crystal; symmetry; case; functional; remark; result; experiment
AgAu3Se2; R-3m; gap: HSE06, wavelength: 589, thickness: 500; HSE06 (with r2SCAN's spin-orbit coupling added); -; "bandgap calculated with spin–orbit coupling (SOC) 1.40 eV; theoretical lowest direct gap minus fundamental gap (SOC included) 0.41 eV"; -
PdPb; P6_3/mmc; -; DFT (PBEsol); -; "density 12.12 g/cm³; N(E_F) 0.51 per eV per atom"; -
calcium stannate; R3c; -; HSE06 hybrid DFT; -; "theoretical smallest direct gap 4.16 eV; bandgap calculated with spin–orbit coupling (SOC) 3.98 eV"; CaSnO3 (Pnma): band gap 4.6 eV (powder, diffuse reflectance)
Rb2TiPdAs2; P-4m2; -; r2SCAN+rVV10; -; ΔH_f -0.73 eV/atom; -
barium sulfide; Cmcm; -; r2SCAN meta-GGA; -; ΔH_f -2.29 eV/atom; BaS (Fm-3m): formation enthalpy -460 kJ/mol, or -2.384 eV/atom (298 K)
PtInGa; F-43m; -; DFT (PBE); -; total magnetic moment per atom 0.00 μB/atom; -
Ba2Zn3As2O2; I4/mmm; -; G0W0 with spin-orbit coupling; -; theoretical band-gap energy 1.14 eV; -
sodium cyanate; R3m; -; G0W0 from r2SCAN; -; "min. E_g^dir (G0W0, r2SCAN start) 8.46 eV; r2SCAN-based G0W0 direct–fundamental gap difference 0.20 eV"; -
Rh3Pd3Pt4H2; P-4m2; -; r2SCAN meta-GGA; -; ΔH_f -0.04 eV/atom; -
SrSn2GeSe4; Pm; -; r2SCAN+rVV10; -; V/N 26.2 Å³ per atom; -
Cd3UO6; P2_1/c; -; r2SCAN meta-GGA; -; V/N 13.6 Å³ per atom; -
CaPbBr4; P21/c; -; r2SCAN with spin-orbit coupling; -; "VB-edge spin splitting Δ_v from r2SCAN 0.000 meV; valence-band-edge Rashba constant calculated with r²SCAN 0.00 eV Å; conduction-band-edge spin splitting calculated with r²SCAN 0.000 meV; Rashba coupling strength α_R at the bottom of the conduction band in r2SCAN 0.00 eV Å; valley splitting at the valence band maximum (r2SCAN) 0.000 meV"; -
LiZn3SbSe2; Imm2; -; a calculation of effective masses (r2SCAN on HSE06's structure, without spin-orbit coupling); -; "m_h* along the lightest direction 0.15 m_0; hole effective mass in the heaviest direction 19.23 m_0; energy separation between the highest and second-highest valence bands at the VBM k-point 1.33 eV; closest approach in energy of the next band to the lowest conduction band in the vicinity of the CBM 1.54 eV; minimum VB1–VB2 splitting over states near the VBM 0.21 eV; direction-averaged effective mass of electrons or holes, whichever is heavier (r2SCAN) 0.39 m_0"; -
Li3Y2Co9O18; C2/m; -; r2SCAN meta-GGA; -; ΔH_f -1.85 eV/atom; -
cesium hexachlorogermanate; Fm-3m; -; rev-vdW-DF2; -; "density 3.45 g/cm³; E_compound − E_competing phases -72 meV/atom"; density 3.45 g/cm³ ((NH4)2PtCl6 type, single crystal)
NaZr2N3; C2/m; -; DFT (PBEsol); -; V/N 12.2 Å³ per atom; -
CsScTi2O6; Imm2; temperature: 300; Boltzmann equation in r2SCAN; -; "average lattice thermal conductivity at room temperature (r2SCAN) 3.52 W/m-K; lowest directional κ_L at room temperature (r2SCAN, phonon BTE) 0.53 W/m-K; ratio of maximum to minimum directional lattice thermal conductivity at room temperature from the Boltzmann transport equation with the r2SCAN functional 10.53; average phonon linewidth-to-frequency ratio at room temperature from the Boltzmann transport equation with r2SCAN 3.6 %; relative coherence contribution to the lattice thermal conductivity at room temperature (BTE, r2SCAN) 17 %"; -
CaNiGe2; Cmcm; -; r2SCAN meta-GGA; -; ΔH_f -0.57 eV/atom; -
sodium yttrium oxide; R-3m; -; r2SCAN meta-GGA; -; ΔH_f -3.04 eV/atom; -
BiSbTeS2; R3m; -; r2SCAN+rVV10; without LO-TO splitting; maximum zone-center phonon frequency (no LO-TO splitting) 249 cm^-1; -
L12 PdCu3; -; -; phonons alone in r2SCAN, at 300 K; -; electron MFP at room temperature 32.5 nm; -
Pd2BiSb; P-6m2; -; r2SCAN meta-GGA; -; total magnetic moment per atom 0.00 μB/atom; -
molybdenum tetraboride; P6_3/mmc; -; r2SCAN meta-GGA; -; V/N 8.2 Å³ per atom; -
LiAg4SbO4; P2/c; -; r2SCAN+rVV10; -; intermediate principal plasma energy normalized to the largest 0.98; -
LiIn2; P-3m1; -; r2SCAN meta-GGA; -; "ρ_ph(300 K) along the most conductive axis 12.02 μΩ·cm; ratio of the largest to the smallest principal resistivity 3.38; phonon-limited resistivity at 77 K from the Ziman formula (r2SCAN) 3.39 μΩ·cm; temperature coefficient of resistivity (TCR) due to electron-phonon scattering at room temperature, calculated with r2SCAN 0.345 % per K; Drude momentum relaxation time at room temperature calculated with r²SCAN 6.5 fs; intraband plasma energy at the r2SCAN level 6.91 eV"; -
Th4Si3Te2; P-3m1; -; DFT (PBEsol); -; "smallest principal plasma frequency 0.89 eV; largest principal plasma frequency 4.20 eV; square root of the Fermi-surface average of v_F² 5.11 10⁵ m/s; ρ_0λ 22.3 10⁻¹⁶ Ω m²; ρλ along the best axis 15.3 10⁻¹⁶ Ω m²; ρλ along the worst axis 247.5 10⁻¹⁶ Ω m²"; -
AcPtH2; P-6m2; -; r2SCAN meta-GGA; -; total magnetic moment per atom 0.00 μB/atom; -
CsIn(SeO3)2; R-3m; -; r2SCAN+rVV10; -; total magnetic moment per atom 0.00 μB/atom; -
AcGaO3; R3m; -; r2SCAN+rVV10; -; theoretical band-gap energy 2.69 eV; -
LuCd2; P6/mmm; -; r2SCAN meta-GGA; -; V/N 23.1 Å³ per atom; -
Ti3B2; P4/mbm; -; r2SCAN meta-GGA; -; V/N 11.8 Å³ per atom; -
CsNb3O8; Cmcm; -; HSE06 hybrid DFT; -; theoretical band-gap energy 4.04 eV; -